DFT results

rhombohedral AlIr (R-3m), fixed AlCu cell by DFT-r2SCAN → average distance from each atom to its closest neighbor 2.586 Å, mean Ir-site bond distance (CN = 12) 2.664 Å
GaAlB2N4 (P1), P1 order with 58% unlike pairs by DFT-PBEsol → density 4.069 g/cm3, average distance from each atom to its closest neighbor 1.585 Å, lattice parameter a 5.468 Å, b 5.575 Å, unit cell dimension c 5.851 Å
orthorhombic Cs2PbO3 (Cmcm) by DFT-PBEsol → density 6.534 g/cm3, average distance from each atom to its closest neighbor 2.380 Å, lattice parameter a 11.26 Å, b 7.745 Å, unit cell dimension c 6.072 Å, average O-site bond length (first coordination sphere) 2.164 Å
1T-SnSe2, -1.2% isotropic strain within the (0001) plane by PBE+D3(BJ) → strain-induced change in total energy 2.822 meV atom⁻¹, half-trace of the in-plane stress tensor (compression negative) -1.437 GPa
Li2SbNbS6 (R3) by DFT-PBE → average volume per atom 20 Å³/atom
orthorhombic Fe2PO5 (Imma) by DFT-r2SCAN → average DOS within approximately ±0.4 eV of the Fermi level 0.141 states/eV per atom, largest single-site spin moment (m_max) 3.899 μ_B; vs experiment: Fe2PO5 (Pnma): ordered moment 4.22 μB (for Fe, the larger of two iron sites, at 12.1 K)
Zn5S4Se (R3m) by PET-OMat-S (machine-learned potential) → average volume per atom 21 Å³/atom
ZrHfO4 (P-4m2), +2% biaxial strain in the (001) plane by HSE06@PBE → calculated band gap Eg 5.9 eV